DFT results

r2SCAN predicts that rhombohedral ordered Mg0.25Cd0.75S (space group No. 166) has an energy of formation of -0.94 eV/atom.
PBEsol predicts that In2O3 (space group C2/m) (at 2 GPa) has a mean electron mass of 0.12 m_e. In the lab, In2O3 (Ia-3) at ambient pressure shows an electron mass of 0.3 m_e (density-of-states).
GFN1-xTB (tight binding) predicts that nevskite (BiSe) (space group P-3m1) (-1.5% uniaxial strain along [1-100]) has a volume of 26.6 Å³/atom. Measurements on unstrained BiSe (Fm-3m) find a volume of 26.87 Å³/atom (diffraction).
r2SCAN predicts that rhombohedral lanthanum yttriate (LaYO3) (space group No. 146) (remark: doubtful: a label or description may not fit the structure that was computed) has an energy relative to the R-3 order with 61% unlike pairs of 1.478 meV/atom.